orthorhombic UAgCsTe3 (Cmcm, orthorhombic)
functional: r2SCAN+rVV10
rigidity modulus: 15.4 GPa
Young's modulus: 38.2 GPa
Poisson's ratio ν: 0.24
ρ: 6.68 g/cm3
inverse volume compressibility: 23.3 GPa
Ranganathan–Ostoja-Starzewski anisotropy index: 0.86

rhombohedral Al7Au3Dy (R-3c, rhombohedral)
functional: r²SCAN
rigidity modulus: 70.1 GPa
Young's modulus: 175 GPa
Poisson's ratio ν: 0.25
ρ: 7.99 g/cm3
inverse volume compressibility: 114 GPa
Ranganathan–Ostoja-Starzewski anisotropy index: 0.22

Ge3AsP2 (C2/m)
functional: r2SCAN+rVV10
rigidity modulus: 25.7 GPa
Young's modulus: 61.6 GPa
Poisson's ratio ν: 0.20
ρ: 4.42 g/cm3
inverse volume compressibility: 20.4 GPa
Ranganathan–Ostoja-Starzewski anisotropy index: 4.9

VFe2Al5 (I4/mmm)
functional: r²SCAN
rigidity modulus: 84.9 GPa
Young's modulus: 210 GPa
Poisson's ratio ν: 0.24
ρ: 4.54 g/cm3
inverse volume compressibility: 133 GPa
Ranganathan–Ostoja-Starzewski anisotropy index: 0.92

Y3MgN (R-3c)
functional: r²SCAN
rigidity modulus: 51.8 GPa
Young's modulus: 125 GPa
Poisson's ratio ν: 0.21
ρ: 4.37 g/cm3
inverse volume compressibility: 72.5 GPa
Ranganathan–Ostoja-Starzewski anisotropy index: 0.12

monoclinic AuCsSe3 (C2/c, monoclinic)
functional: r2SCAN+rVV10
rigidity modulus: 7.9 GPa
Young's modulus: 20.7 GPa
Poisson's ratio ν: 0.32
ρ: 6.07 g/cm3
inverse volume compressibility: 18.3 GPa
Ranganathan–Ostoja-Starzewski anisotropy index: 4.5

monoclinic AlGaZnAg3 (P21/m, monoclinic)
functional: r²SCAN
rigidity modulus: 19.3 GPa
Young's modulus: 54.2 GPa
Poisson's ratio ν: 0.41
ρ: 8.23 g/cm3
inverse volume compressibility: 95.0 GPa
Ranganathan–Ostoja-Starzewski anisotropy index: 5.0

orthorhombic Ni12SiB5 (Immm, orthorhombic)
functional: r²SCAN
rigidity modulus: 96.4 GPa
Young's modulus: 256 GPa
Poisson's ratio ν: 0.33
ρ: 8.04 g/cm3
inverse volume compressibility: 250 GPa
Ranganathan–Ostoja-Starzewski anisotropy index: 0.34

Hf2Zr (Cmcm)
functional: r²SCAN
rigidity modulus: 54.7 GPa
Young's modulus: 140 GPa
Poisson's ratio ν: 0.28
ρ: 10.9 g/cm3
inverse volume compressibility: 106 GPa
Ranganathan–Ostoja-Starzewski anisotropy index: 0.05

tetragonal SnPdPt2 (P4/mmm, tetragonal)
functional: r²SCAN
rigidity modulus: 71.6 GPa
Young's modulus: 192 GPa
Poisson's ratio ν: 0.34
ρ: 15.8 g/cm3
inverse volume compressibility: 204 GPa
Ranganathan–Ostoja-Starzewski anisotropy index: 0.16

hexagonal Co4TmB (P6/mmm, hexagonal)
functional: r²SCAN
rigidity modulus: 79.7 GPa
Young's modulus: 208 GPa
Poisson's ratio ν: 0.30
ρ: 9.56 g/cm3
inverse volume compressibility: 174 GPa
Ranganathan–Ostoja-Starzewski anisotropy index: 0.08

tetragonal Cs2PbN2O6Cl2 (I41/amd, tetragonal)
functional: r²SCAN
rigidity modulus: 9.8 GPa
Young's modulus: 25.8 GPa
Poisson's ratio ν: 0.32
ρ: 4.14 g/cm3
inverse volume compressibility: 23.0 GPa
Ranganathan–Ostoja-Starzewski anisotropy index: 0.97

tetragonal Bi2YbO4I (P4/mmm, tetragonal)
functional: r²SCAN
rigidity modulus: 42.5 GPa
Young's modulus: 107 GPa
Poisson's ratio ν: 0.26
ρ: 8.90 g/cm3
inverse volume compressibility: 67.3 GPa
Ranganathan–Ostoja-Starzewski anisotropy index: 1.2

tetragonal W8Nb (I4/mmm, tetragonal)
functional: r²SCAN
rigidity modulus: 147 GPa
Young's modulus: 379 GPa
Poisson's ratio ν: 0.29
ρ: 17.9 g/cm3
inverse volume compressibility: 302 GPa
Ranganathan–Ostoja-Starzewski anisotropy index: 0.06

pyrochlore Zr2Sm2O7
functional: r²SCAN
rigidity modulus: 96.4 GPa
Young's modulus: 245 GPa
Poisson's ratio ν: 0.27
ρ: 6.60 g/cm3
inverse volume compressibility: 178 GPa
Ranganathan–Ostoja-Starzewski anisotropy index: 0.00
expt.: shear modulus 91 GPa (ultrasonic pulse-echo), Young's modulus 220.1 GPa (polycrystal, 100% dense, pulse-echo), Poisson's ratio 0.277 (powder), density 6490 kg/m³, bulk modulus 173 GPa (ultrasonic pulse-echo)

orthorhombic AuTi3C (Cmcm, orthorhombic)
functional: r²SCAN
rigidity modulus: 83.6 GPa
Young's modulus: 215 GPa
Poisson's ratio ν: 0.29
ρ: 8.04 g/cm3
inverse volume compressibility: 167 GPa
Ranganathan–Ostoja-Starzewski anisotropy index: 0.27